Q: What does rMS-RPBEl give for TiGeO4 [Cmmm, No. 65] ([001] axis strained uniaxially by +0.75%)?
A: The calculated smallest direct gap is 1.514 eV.

Q: What does MVS give for MgGeAs2O8 [C2/m]?
A: The calculated smallest direct gap is 3.233 eV.

Task: estimate the HLE17 result for TiNH [F-43m].
Answer: calculated smallest direct gap 0.810 eV

Task: estimate the GGA-PBEsol result for cesium gold sulfide (CsAuS) [Cmcm, No. 63].
Answer: calculated smallest direct gap 1.926 eV

Q: What does GFN1-xTB (tight binding) give for copper mercury iodide (Cu2HgI4) [P-42m, No. 111]?
A: The calculated smallest direct gap is 2.672 eV.
As measured, Cu2HgI4 (I-42m) has a band gap of 1.96 eV (film, optical measurement).

Task: estimate the LAK result for CaAg2GeS4 [I222].
Answer: calculated smallest direct gap 1.142 eV

Q: What does HSE12s give for sodium scandium lead oxide (NaScPb2O6) [R3, No. 146] ((10-10) biaxial strain, ε = -0.5%)?
A: The calculated smallest direct gap is 2.145 eV.

Task: estimate the N12-SX result for ordered Ge0.75Si0.25 [P-3m1, No. 164].
Answer: calculated smallest direct gap 1.092 eV

Task: estimate the mTASK result for ordered Ga0.6Al0.4P0.4Sb0.6 [R3m, No. 160] ((0001) biaxial strain, ε = +0.5%).
Answer: calculated smallest direct gap 1.621 eV

Task: estimate the HSE06+D3(BJ) result for ZrTeHBr [R3m, No. 160].
Answer: calculated smallest direct gap 2.395 eV

Q: What does HSE06+D3(BJ) give for ZrSe3 [P21/m] (-1.5% biaxial strain in the (001) plane)?
A: The calculated smallest direct gap is 0.848 eV, the energy relative to the unstrained cell is 4.991 meV/atom and the mean in-plane stress, positive in tension is -2.317 GPa.

Task: estimate the r2SCANh result for wurtzite ZnSe [P63mc, No. 186] (shear strain of +3.6% between the [11-20] and [1-100] directions).
Answer: calculated smallest direct gap 2.439 eV
Measurements on unstrained ZnSe (wurtzite, P63mc) find a band gap of 2.8 eV.